- MnPtBr6 in #148: GGA-PBEsol mean atomic volume 25.0 Å^3/atom
- TiNiCuAl in #187: GGA-PBEsol C33 296.4 GPa, C44 55.00 GPa, Poisson's ratio (Hill) 0.295, polycrystalline longitudinal sound velocity 6.457 km/s, aggregate shear-wave velocity V_S 3.483 km/s, Debye temperature from elastic wave velocities 488.6 K
- YRh2PtB in #123: r²SCAN mean atomic volume 14.9 Å^3/atom
- Zr3Ti3CoSe2 in P-62m: r²SCAN DOS within ~0.2 eV of E_F 0.642 states/eV per atom
- L12 TiPd3, biaxial ε_∥ = -0.75%, (111) plane: SevenNet-l3i5 (machine-learned potential) strain energy 1.484 meV/atom, average of the two in-plane principal stresses (tension taken as positive) -2.133 GPa
- Si2Ge3C in #44, 10 GPa: DFT-LDA DOS within ~0.2 eV of E_F 0.049 states/eV per atom
- Ca2ZrPbO6 in #146: WC mean atomic volume 13.8 Å^3/atom
- Ti5Nb in #191: GGA-PBEsol formation energy 0.04 eV/atom
- Hg2SnPbAs4 in #121: HSE12s DOS within ~0.2 eV of E_F 0.074 states/eV per atom
- Ti2Nb2CN3 in #44: GGA-PBEsol (remark: without LO-TO splitting) highest optical phonon frequency at Γ 670 1/cm
- palladium sulfate in #15: PET-OMAD-S (machine-learned potential) compression modulus 26 GPa
- CdZn3SeTe2S in #6: r2SCAN+SOC hole eff. mass (directional harmonic avg.) 0.217 m_e, mixing energy relative to CdZn3SeTe3 and CdZn3SeS3 in the Amm2 structure 24.70 meV/atom
- tantalum monoxide in #129, uniaxially strained by +1.2% along [001]: DFT-LDA mean atomic volume 11.2 Å^3/atom [experiment: unstrained TaO (Fm-3m): volume = 10.50 Å³/atom (diffraction)]
- Ba4RhAsBrCl in #10: r2SCAN+D3(BJ) formation energy -1.62 eV/atom
- Nb2CSi in Pmn21: r²SCAN DOS within ~0.2 eV of E_F 0.348 states/eV per atom
- ZnSbO2F in #11: DFT-LDA calculated energy band gap 2.82 eV
- LaAg2Al2 in #139: r²SCAN DOS within ~0.2 eV of E_F 0.557 states/eV per atom
- molybdenum trisulfide in #130: HSE06+D3 crystallographic density D_x 3.347 g/cm^3, average nearest-neighbor distance ⟨d_NN⟩ 2.106 Å, a-axis lattice constant 5.722 Å, unit-cell edge length c 11.65 Å, average distance from Mo to its 5 nearest neighbors 2.284 Å
- SrNi2Al9 in #191: GGA-PBEsol 300 K lattice-scattering resistivity in the basal plane 25.02 micro-ohm cm, ρ_c (phonon-limited, 300 K) 15.40 micro-ohm cm, electron-phonon coupling parameter 0.335, conduction-electron mean free path at 300 K 9.759 nm
- TiMo2NbC4 in #25: MACE-MPA-0 (machine-learned potential) (remark: without LO-TO splitting) highest optical phonon frequency at Γ 614 1/cm
- zinc germanate in #65: r²SCAN formation energy -1.68 eV/atom
- Pb4ZnS5 in R-3m: PET-MAD-S 1.6 (machine-learned potential) (remark: without LO-TO splitting) highest optical phonon frequency at Γ 268 1/cm
- PbSi5C6 in #25: PET-OMAD-S (machine-learned potential) (remark: without LO-TO splitting) highest optical phonon frequency at Γ 870 1/cm
- Ru2As3Bi in #6: PET-OMAD-S (machine-learned potential) maximum zone-centre phonon frequency ω_max of the modelled cell 298.4 1/cm